Simulation summary

When Ta2O5 (P21/m) (fixed V2O5 cell) is calculated with PBE0+D3(BJ)-ATM, the calculated minimum direct band gap is 5.240 eV. As measured, unstrained Ta2O5 (Amm2) has a band gap of 4.0 eV (powder, diffuse reflectance).
We ran DFT-PBEsol on Cd4MgTe5 (R3m) and found that its calculated minimum direct band gap is 0.859 eV.
When ScGaN2 (R3m) (at 1.5 GPa) is calculated with DFT (LDA), the calculated minimum direct band gap is 2.413 eV.
When Ga4Al4As7Sb (Pm) (-3% uniaxial deformation along [001], cell otherwise fixed) is calculated with HSE06@PBE, the calculated minimum direct band gap is 1.322 eV.
We ran DFT-PBE on LuTaO4 (Pmn21) (fixed ScTaO4 cell) and found that its calculated minimum direct band gap is 4.653 eV.
When Na3AgH4O4 (Cm) (-1.5% uniaxial strain along [010]) is calculated with DFT-PBE, the calculated minimum direct band gap is 1.317 eV.
When CdTeMoO6 (P-421m) ((001)-plane biaxial strain: -1.5%) is calculated with GLLB-SC, the calculated minimum direct band gap is 4.699 eV. As measured, unstrained CdTeMoO6 (tetragonal, P-421m) has a band gap of 3.59 eV.
We ran DFT-PBE on SnGeSi10 (Cm) (-3% biaxial strain in (100), no Poisson relaxation) and found that its calculated minimum direct band gap is 0.726 eV.
We ran DFT-PBEsol on In3Al2BN6 (P31m) (+1% uniaxial strain along [0001], other dimensions held) and found that its calculated minimum direct band gap is 0.688 eV.
When Pb3CdSe4 (R-3m) is calculated with DFT-PBE, the calculated minimum direct band gap is 0.522 eV.
We ran HSE06@PBE on Li2TaNbO6 (R-3) (under uniaxial strain of +1.5% in the [11-20] direction) and found that its calculated minimum direct band gap is 4.793 eV.
When Ga5P2As2Sb (Cm) (-3% biaxial strain in the (001) plane) is calculated with DFT-PBEsol, the calculated minimum direct band gap is 0.555 eV.
We ran HSE06@PBE on CdBeSeTe (P3m1) and found that its calculated minimum direct band gap is 1.014 eV.
When wurtzite SiGe (+3% biaxial strain in (0001), no Poisson relaxation) is calculated with DFT-HSE06, the calculated minimum direct band gap is 0.619 eV.
When a sheet of Bi3SbTe6 is calculated with DFT-HSE06, the calculated minimum direct band gap is 1.550 eV.
We ran rev-vdW-DF2 on Sn2Ge2SSe3 (Pm) (+2.4% uniaxial deformation along [100], cell otherwise fixed) and found that its calculated minimum direct band gap is 0.893 eV.
We ran PBE+D3 on orthorhombic BaH2 and found that its calculated minimum direct band gap is 3.442 eV.
We ran DFT-PBE on MgZn5O6 (Cm) (under uniaxial strain of -1.2% in the [100] direction) and found that its calculated minimum direct band gap is 1.114 eV.
When CaMg2Sb2 (P-3m1) is calculated with PBE0@PBE, the calculated minimum direct band gap is 2.591 eV.
When rhombohedral BiFeO3 (R3c) ((0001)-plane biaxial strain: +2%) is calculated with DFT-PBEsol, the calculated minimum direct band gap is 1.002 eV.
When antifluorite Mg2Ge (Fm-3m) is calculated with DFT-HSE06, the calculated minimum direct band gap is 1.772 eV. In the lab, Mg2Ge (Fm-3m) shows a smallest direct gap of 1.6 eV (fluorite, Γ15 to Γ1 transition, from optical spectra).
When 2H-SiC is calculated with HSE06@PBE, the calculated minimum direct band gap is 5.075 eV. In the lab, SiC (3C, F-43m) shows a smallest direct gap of 6.0 eV (298 K).
We ran DFT-r2SCAN on La2Lu2N3F3 (Pm) and found that its calculated minimum direct band gap is 2.359 eV.
When Zn4Hg2SeSTe4 (C2) is calculated with DFT-HSE06, the calculated minimum direct band gap is 1.060 eV.